{"compound": "FeGa2Se4", "space_group": "P-42m", "method": "PBE", "remark": "not the ground state", "magnetic moment [Bohr magnetons per atom]": 0.57}
{"compound": "Cd4SSe2Te", "space_group": "P3m1", "method": "SevenNet-0 (machine-learned potential)", "formation enthalpy [eV per atom]": -0.58}
{"compound": "Cs2DyCuCl6", "space_group": "Fm-3m", "method": "LDA", "magnetic moment [Bohr magnetons per atom]": 0.50}
{"compound": "ZnGa2PbO6", "space_group": "P-6m2", "method": "PBE", "V/N [Å³ per atom]": 12.5}
{"compound": "MgCo6P4", "space_group": "P-6m2", "method": "PBEsol", "formation enthalpy [eV per atom]": -0.74}
{"compound": "HfPtS4", "space_group": "P2/m", "method": "PBE+D3(BJ)", "hole effective mass (harmonic mean over directions) [m₀]": 0.572, "shear modulus (VRH average) [GPa]": 25.67, "E_Hill [GPa]": 63.90, "polycrystalline Poisson's ratio ν (Hill average)": 0.245}
{"compound": "Zn3HgS2Se2", "space_group": "Pmm2", "method": "Stillinger-Weber (force field)", "V/N [Å³ per atom]": 22.6}
{"compound": "CdCl2", "space_group": "I-42d", "method": "PBE", "V/N [Å³ per atom]": 34.4, "observed": "CdCl2 (R-3m): volume = 24.94 Å³/atom (diffraction)"}
{"compound": "γ-Mg2SiO4", "system": "-3% biaxial strain in the (001) plane, other dimensions held", "method": "PBEsol", "remark": "doubtful", "hole effective mass (harmonic mean over directions) [m₀]": 2.090}
{"compound": "ScTaSb2Cl2", "space_group": "P2/m", "method": "revTPSS", "theoretical bandgap [eV]": 0.00}
{"compound": "WSeTe", "system": "sheet, +2% biaxial strain in its plane", "method": "PBEsol", "mean NN distance [Å]": 2.606, "thickness between the outermost atoms [Å]": 3.440, "shortest W nearest-neighbour distance [Å]": 2.553, "longest center-to-vertex distance in the W coordination polyhedron [Å]": 2.713}
{"compound": "ordered InP0.5As0.5", "space_group": "R3m", "method": "PBE", "remark": "without LO-TO splitting", "highest phonon wavenumber at q = 0 (without LO–TO splitting) [cm^-1]": 288}